| crystal | symmetry | system | theory | remark | highest phonon wavenumber at q = 0 (without LO–TO splitting) [cm^-1] | expt. |
|---|---|---|---|---|---|---|
| ordered In₀.₅Ga₀.₅N | No. 156 | sheared by +2.4% between the [0001] and [1-100] axes | DFT (PBEsol) | without LO-TO splitting | 646 | - |
| Ni₅Fe₂ | No. 12 | - | MEAM (force field) | without LO-TO splitting | 294 | - |
| Hg₂La | No. 191 | - | PET-OMat-S (machine-learned potential) | without LO-TO splitting | 109 | - |
| SnAl₂CdO₆ | No. 164 | - | MACE-MPA-0+D3(BJ) (machine-learned potential) | without LO-TO splitting | 803 | - |
| CdZn2S2Se | Imm2 | on the lattice of MgZn2S2Se | DFT (PBEsol) | without LO-TO splitting | 329 | - |
| Al3PAsSb | Cm | +3% biaxial strain in the (001) plane | DFT (PBEsol) | without LO-TO splitting | 394 | - |
| brizziite (sodium antimonate) | - | under biaxial strain of +1.2% in the (0001) plane | PET-OMAD-S (machine-learned potential) | without LO-TO splitting | 615 | - |
| indium | No. 194 | - | DFT (PBE) | without LO-TO splitting | 116 | - |
| SnGe4Si | P3m1 | -2.25% biaxial strain in the (11-20) plane, other dimensions held | GFN1-xTB (tight binding) | without LO-TO splitting | 377 | - |
| ordered W₀.₅Mo₀.₅SSe | No. 187 | under biaxial strain of -1% in the (0001) plane | PBE+D3(BJ) | without LO-TO splitting | 460 | - |
| ordered In₀.₅Al₀.₅P₀.₅Sb₀.₅ | No. 156 | - | PBE+D3(BJ) | without LO-TO splitting | 411 | - |
| InGaPBi | No. 25 | - | DFT (LDA) | without LO-TO splitting | 299 | - |
| NbTiBa₂O₆ | No. 123 | - | SevenNet-l3i5 (machine-learned potential) | without LO-TO splitting | 504 | - |
| SnSi3 | P-4m2 | - | MACE-MPA-0 (machine-learned potential) | without LO-TO splitting | 397 | - |
| Hf2ZrTiSi4 | Pm | - | PET-OMAD-S (machine-learned potential) | without LO-TO splitting | 412 | - |
| Co₂CeGeSi | No. 107 | - | MACE-MPA-0 (machine-learned potential) | without LO-TO splitting | 339 | - |
| Li2CuIn | Fm-3m | - | DFT (PBE) | without LO-TO splitting | 398 | - |
| tetragonal WSi2 | I4/mmm | -1.5% biaxial strain in the (100) plane | DFT (PBE) | without LO-TO splitting | 460 | WSi2 (I4/mmm): highest zone-centre phonon = 450 cm⁻¹ (film, Raman scattering) |
| cubic barium zirconate | No. 221 | +2.4% axial strain in the [111] direction | DFT (PBEsol) | without LO-TO splitting | 498 | unstrained BaZrO3 (cubic perovskite, Pm-3m): highest zone-centre phonon = 520 cm⁻¹ (ceramic, IR spectroscopy) |
| t-tellurium | - | biaxially strained by +1.5% in the (0001) plane, cell otherwise fixed | PBE+D3(BJ) | without LO-TO splitting | 127 | unstrained Te (crystalline tellurium, P3121): highest zone-centre phonon = 142 cm⁻¹ (Raman scattering) |
| wurtzite AlAs | P63mc | - | DFT (PBE) | without LO-TO splitting | 350 | AlAs (zinc blende, F-43m): highest zone-centre phonon = 363 cm⁻¹ (Raman) |
| Cd₃SSeTe | No. 156 | under biaxial strain of +3% in the (0001) plane | DFT (PBEsol) | without LO-TO splitting | 261 | - |
| Sn₃S₂Te | No. 164 | at the lattice parameters of Pb₃S₂Te | DFT (r2SCAN) | without LO-TO splitting | 199 | - |
| TiPtSi | Pnma | - | PET-MAD-S 1.6 (machine-learned potential) | without LO-TO splitting | 428 | - |